Simulation summary

We ran MACE-MPA-0 (machine-learned potential) on YbMn2SbBi (space group P3m1) (+0.8% uniaxial strain along [0001]) and found that its volume is 26.4 Å^3/atom. When Cd₄PTe₂Br (space group Pmm2) is calculated with GGA-PBEsol, the ΔE_f is -0.30 eV atom⁻¹. As measured, Mg2Si (Fm-3m) has a volume of 21.22 Å³/atom (diffraction). When Mg2Si (space group Fm-3m) is calculated with r2SCAN meta-GGA, the volume is 21.1 Å^3/atom. When a two-dimensional crystal of InCl (at the lattice parameters of InBr) is calculated with DFT-LDA, the electron band mass is 0.31 mₑ. When PdSnSe (space group P2₁3) is calculated with MACE-MPA-0 (machine-learned potential) (remark: without LO-TO splitting), the highest Γ-point phonon frequency is 171 cm⁻¹. Measurements on KNbO3 (P4mm) find a volume of 12.98 Å³/atom (diffraction). We ran vdW-DF-C09 on cubic KNbO₃ and found that its volume is 12.7 Å^3/atom. When ordered Si₀.₅Ge₀.₅ (space group P6₃mc) ((0001)-plane biaxial strain: -3%) is calculated with Tersoff (force field), the lowest optical phonon frequency at Γ (imaginary shown as negative) is 77.42 cm⁻¹. We ran GGA-PBEsol on ordered ZnS₀.₅Se₀.₅ (space group P6₃mc) and found that its mass per unit volume is 4.825 g/cm^3, its ⟨d_NN⟩ is 2.353 angstrom, its lattice parameter a is 3.885 angstrom, its c-axis length is 12.73 angstrom and its average Zn-site bond length (4 nearest neighbors) is 2.383 angstrom. When SiGe5 (space group I-4m2) (at 4.5 GPa) is calculated with GFN1-xTB (tight binding) (remark: doubtful: the gap is so narrow that the bands may be crossed or inverted), the computed smallest direct gap is 0.408 eV. When ordered Sn₀.₀₆₂₅Si₀.₄₃₇₅Ge₀.₅ (space group P4̄m2) is calculated with GLLB-SC, the electron band mass is 0.30 mₑ. We ran GFN1-xTB (tight binding) on ordered Ge₀.₂₅Si₀.₇₅ (space group P3m1) and found that its volume is 22.6 Å^3/atom. We ran GFN1-xTB (tight binding) on ordered In₀.₅Ga₀.₅As (space group P3m1) ((112̄0)-plane biaxial strain: -1.5%) and found that its volume is 24.7 Å^3/atom. When ordered Mg₀.₈Zn₀.₂O (space group Immm) is calculated with DFT-LDA (remark: without LO-TO splitting), the highest Γ-point phonon frequency is 628 cm⁻¹. Experiment gives unstrained SrHfO3 (orthorhombic perovskite, Pnma) a density of 7.6 g/cm³. When SrHfO₃ (space group P4/mbm) (uniaxial strain ∥ [110]: -0.75%) is calculated with r2SCAN meta-GGA, the lattice parameter a is 5.720 angstrom, the c-axis length is 4.144 angstrom, the mass per unit volume is 7.695 g/cm^3, the ⟨d_NN⟩ is 2.176 angstrom, the shortest Sr nearest-neighbour distance is 2.627 angstrom and the longest Sr bond length in the first coordination shell is 2.860 angstrom. We ran GGA-PBEsol on Ti₃VO₈ (space group Immm) and found that its volume is 10.2 Å^3/atom. We ran PBE+U on CrVO₃ (space group R32) ((0001)-plane biaxial strain: -1%) (remark: doubtful: the run may have ended in a false, metastable or unconverged electronic or spin state) and found that its largest atomic spin magnetic moment is 2.769 μB. When ZnO (P63mc) is measured, the highest zone-centre phonon is 552 cm⁻¹ (the silent B1 mode, at 10 K, by inelastic neutron scattering, on a single crystal). When rock-salt ZnO ((001)-plane biaxial strain: -0.5%) is calculated with PET-MAD-S 1.6+D3(BJ) (machine-learned potential) (remark: without LO-TO splitting), the highest Γ-point phonon frequency is 286 cm⁻¹. We ran r2SCAN meta-GGA on Cu₃V₂Sb₄ (space group P6₃/mmc) and found that its lattice parameter a is 8.520 angstrom, its c-axis length is 5.258 angstrom, its mass per unit volume is 7.833 g/cm^3, its ⟨d_NN⟩ is 2.622 angstrom, its shortest Cu nearest-neighbour distance is 2.629 angstrom and its longest Cu bond length in the first coordination shell is 2.860 angstrom. When HfSi₂N₄ (space group R3m) ((112̄0)-plane biaxial strain: -2%) is calculated with GFN1-xTB (tight binding), the hole effective mass (harmonic mean over directions) is 1.754 mₑ, the strain energy is 8.567 meV per atom and the average in-plane stress (σ_xx + σ_yy)/2 (tensile > 0) is -6.866 GPa. When ordered Mg₀.₂₅Zn₀.₇₅S (space group Pmc2₁) is calculated with SevenNet-l3i5+D3(BJ) (machine-learned potential), the E − E(Pmn21 ordering) is 0.535 meV per atom. When a two-dimensional crystal of GaTe (in-plane ε_xx = ε_yy = -1%) is calculated with SevenNet-0+D3(BJ) (machine-learned potential), the strain energy is 1.535 meV per atom and the mean in-plane 2D stress (positive = tensile) is -0.687 N/m. When Ga₂NP (space group Pm) ((100)-plane biaxial strain: -1%) is calculated with GGA-PBEsol, the lattice parameter a is 6.123 angstrom, the b-axis lattice constant is 3.470 angstrom, the c-axis length is 11.48 angstrom, the mass per unit volume is 5.022 g/cm^3, the ⟨d_NN⟩ is 2.068 angstrom and the shortest N nearest-neighbour distance is 1.938 angstrom. When a two-dimensional crystal of GeSSe (at the lattice parameters of SnSSe) is calculated with r2SCAN meta-GGA (remark: doubtful), the CBM depth below vacuum is 6.24 eV. Experiment gives unstrained CaMg2Bi2 (P-3m1) a volume of 29.76 Å³/atom (diffraction). We ran PET-MAD-S 1.6 (machine-learned potential) on CaMg₂Bi₂ (space group P3̄m1) (uniaxial strain ∥ [0001]: +1.5%) and found that its volume is 30.7 Å^3/atom.